Ni2P in P42/mnm by DFT (PBEsol) => volume 13.4 Å³ per atom [measured: Ni2P (P-62m): volume 11.17 Å³/atom (diffraction)]
GeBi2Te4 in R-3m by rVV10 => volume 33.9 Å³ per atom [measured: volume 29.61 Å³/atom (diffraction)]
Y2CS in #166 by DFT (PBEsol) => volume 18.3 Å³ per atom
ordered ZnS0.25Se0.75 in #25 by r2SCAN+rVV10 => volume 21.6 Å³ per atom